Simulation summary

crystal  space group  lab value  theory  volume per atom [Å³ per atom]
tetragonal CaPt2AlSi  P4/nmm  -  DFT-r2SCAN  17.9
Ra8In8O19  Cm  -  DFT-r2SCAN  18.1
rhombohedral Sr4MgIn3  R-3m  -  DFT-r2SCAN  34.0
TiVS3  R-3  -  DFT-r2SCAN  17.9
L10 PtCd  -  -  DFT-r2SCAN  17.0
orthorhombic Ca5Sn2  Cccm  -  DFT-r2SCAN  32.5
16H polytype of cadmium iodide  P63mc  volume 35.47 Å³/atom (diffraction)  r2SCAN+rVV10  35.9
cubic BiMg2O4  Fd-3m  -  DFT-r2SCAN  12.3
CsCl-type ScZn  -  volume 18.80 Å³/atom (diffraction)  DFT-r2SCAN  18.5
orthorhombic La2NiP  Cmcm  -  DFT-r2SCAN  26.5
Mg3Pt2Hg  P4/mmm  -  DFT-r2SCAN  17.1
HfBi4  P4/mcc  -  r2SCAN+rVV10  30.3
orthorhombic YGe3  Cmcm  -  r2SCAN+rVV10  20.4
zavaritskite (bismuth oxyfluoride)  P4/nmm  volume 14.66 Å³/atom (diffraction)  r2SCAN+rVV10  14.3
tetragonal LiSrN  P42/mmc  -  r2SCAN+rVV10  17.9
rhombohedral Sm2Fe4Co13  R3m  -  DFT-r2SCAN  13.1
rhombohedral Ca2Ta15O32  R-3  -  DFT-r2SCAN  12.6
monoclinic BiSb3Te6  Pm  -  r2SCAN+rVV10  33.5
K2AsS3  P21/c  -  DFT-r2SCAN  30.3
monoclinic Mg3NiSi3  C2/m  -  DFT-r2SCAN  16.6
orthorhombic TaNbO5  Pnma  -  r2SCAN+rVV10  17.8
cubic barium sulfide (BaS)  Pm-3m  BaS (Fm-3m): volume 32.58 Å³/atom (diffraction)  PBE0  27.9
cubic Rh3SnB  Pm-3m  -  DFT-r2SCAN  13.9
orthorhombic MgCd3Te4  Amm2  -  r2SCAN+rVV10  34.3